| formula | symmetry | case | theory | result | expt. |
|---|---|---|---|---|---|
| monoclinic Cl₄HgIn₂Te₂ | P2/m | - | optB86b-vdW | formation energy from the elements -0.79 eV atom⁻¹ | - |
| tetragonal CuSe | P4/nmm | wavelength: 633, thickness: 10 | r2SCAN, from the optical spectrum | intraband plasma frequency 4.57 eV | - |
| Nb6CO2 | P-31m | - | r2SCAN | mean atomic volume 13.8 A^3/atom | - |
| orthorhombic KNaO₃Ti | Cmcm | - | r2SCAN+rVV10 | crystal density 3.08 g/cm^3; E_hull (compound itself excluded from the hull) 6 meV/atom; energy of cohesion 5.30 eV atom⁻¹ | - |
| cubic As₃SeY₄ | Pm3̄m | - | r2SCAN | mean atomic volume 24.4 A^3/atom | - |
| trigonal Ga₄GeS₄Si | P3m1 | - | r2SCAN+D4 | closest approach in energy of the top valence band to the next lower band around the VBM 0.00 eV; mh* along the lightest direction 0.28 m0; separation ΔE between the top valence band and the next lower band at the hole band edge 0.00 eV; average in-plane mh* 0.28 m0 | - |
| NaSnP | P63mc | - | r2SCAN+rVV10 | mean atomic volume 25.1 A^3/atom | - |
| olivine-type GeLuNaO₄ | - | - | r2SCAN | mean atomic volume 13.3 A^3/atom | - |
| orthorhombic FNbO₃Ra | Cmc2₁ | - | HSE06 | calculated Eg (direct) 5.64 eV | - |
| trigonal Ga₃LiPd₂ | P3̄m1 | - | a learned potential, quasi-harmonic to first order, on a structure that the potential relaxed and DFT didn't | mean linear thermal expansivity at 300 K calculated with a machine-learned force field (MLFF) 18.5 10⁻⁶/K; MLIP-predicted mode-averaged Gruneisen parameter at T = 300 K 2.29; MLIP-predicted isochoric thermal pressure coefficient at 300 K 6.20 MPa/K; axial thermal expansivity along a at T = 300 K using a machine-learned force field 17.9 10⁻⁶/K; linear thermal expansion coefficient along the b axis at 300 K from a machine-learned potential 17.9 10⁻⁶/K; αc (300 K, MLIP) 19.8 10⁻⁶/K | - |
| tetragonal GeHfO₄ | I4₁/a | - | r2SCAN | electron effective mass m* 0.89 m0 | - |
| trigonal I₂PZr₂ | P3̄m1 | - | r2SCAN+rVV10 | formation energy from the elements -1.34 eV atom⁻¹ | - |
| AcTeS | I4/mmm | - | r2SCAN | magnetization M 0.00 Bohr magnetons per atom | - |
| C15 Fe₂Zr | - | - | r2SCAN | mean atomic volume 14.9 A^3/atom | volume 14.83 Å³/atom (diffraction) |
| hexagonal Li2O2 | P63/mmc | - | r2SCAN | electron DOS mass 1.37 m0; m*e along the lightest axis 0.41 m0; maximum directional electron effective mass 2.62 m0; energy separation to the next conduction band at the CBM 2.43 eV; DOS effective mass md* for holes 10.20 m0; mh* along the lightest direction 3.00 m0 | - |
| CsBO(OH)2 | P4bm | - | HSE06 | calculated band gap 6.50 eV | - |
| rhombohedral Ca₂F₃K₂N | R3̄m | - | the Bethe-Salpeter equation (on r2SCAN's bands) | BSE binding energy of the lowest singlet exciton 0.496 eV; energy of the first bright exciton relative to the lowest singlet exciton 0.000 meV; total oscillator strength of the lowest bright exciton 0.14 per nm³; oscillator strength f of the lowest-energy bright exciton, maximized over light polarization 0.2 per nm³; singlet–triplet energy gap ΔEST 6.6 meV | - |
| trigonal Ba₂CaLaSb₃ | P3c1 | - | r2SCAN+rVV10 | mean atomic volume 36.4 A^3/atom | - |
| monoclinic CsO₄S₂ | P2₁/c | - | HSE06 | calculated band gap 3.80 eV | - |
| NaCa4Ta3S12 | P21/c | - | r2SCAN | mean atomic volume 27.6 A^3/atom | - |
| rhombohedral F₉Hg₆PTe₄ | R3̄ | - | r2SCAN | mean atomic volume 27.9 A^3/atom | - |
| LiZrPt2 | Fm-3m | - | r2SCAN | charge-current spin polarization Pj (majority spin positive) 0.0 % | - |
| rhombohedral CCaN₂ | R3̄m | - | r2SCAN | crystal density 2.30 g/cm^3; E_hull (compound itself excluded from the hull) -453 meV/atom; energy of cohesion 5.84 eV atom⁻¹ | density 2.29 g/cm³ (given as specific gravity) |
| tetragonal AsBaPd₂Sb | I4mm | - | r2SCAN+rVV10 | magnetization M 0.00 Bohr magnetons per atom | - |
| cubic H₆Pb₂Ru | Fm3̄m | - | r2SCAN+rVV10 | crystal density 8.36 g/cm^3; E_hull (compound itself excluded from the hull) 88 meV/atom; energy of cohesion 2.91 eV atom⁻¹ | - |
| α-GaAsO4 | P3121 | - | HSE06 | calculated band gap 5.44 eV | - |
| triclinic BaGa₂GeS₆ | P1 | - | r2SCAN, of the electrons alone, at long wavelengths | birefringence magnitude 0.074; index of refraction 2.328 | - |
| orthorhombic AgBr₂Cs | Cmcm | - | r2SCAN | crystal density 4.83 g/cm^3; E_hull (compound itself excluded from the hull) -1 meV/atom | - |
| tetragonal Cl₂O₆Zn₇ | P4̄m2 | - | r2SCAN+rVV10 | formation energy from the elements -1.58 eV atom⁻¹ | - |
| trigonal I₃Rb₂Tl | P3̄m1 | - | r2SCAN | mean atomic volume 48.4 A^3/atom | - |
| hexagonal FeGeTi | P6̄2m | - | r2SCAN | magnetization M 0.00 Bohr magnetons per atom | - |
| trigonal S₅SeSn₂Zr | P3m1 | - | r2SCAN+rVV10 | separation ΔE between the top valence band and the next lower band at the hole band edge 0.00 eV; minimum CB to CB+1 separation ΔE_min around the CBM 0.19 eV; closest approach in energy of the top valence band to the next lower band around the VBM 0.00 eV | - |